Compound  Space group  Case  Functional  Volume per atom [Å3/atom]  lab value
Mo<sub>2</sub>SeTe<sub>3</sub>  P3m1, no. 156  +1.5% uniaxial strain along [11-20]  rev-vdW-DF2  24.3  -
AlCo<sub>6</sub>Ir<sub>2</sub>Ta<sub>3</sub>  Cm, no. 8  at 6 GPa  DFT (PBEsol)  12.7  -
YTaO<sub>4</sub> (yttrium orthotantalate)  P-4m2, no. 115  at 4.5 GPa  DFT (PBEsol)  11.0  YTaO4 (P2/c) at ambient pressure: volume 12.22 Å³/atom (diffraction)
Ga2NP  Cm  -  PET-OMAD-S (machine-learned potential)  15.4  -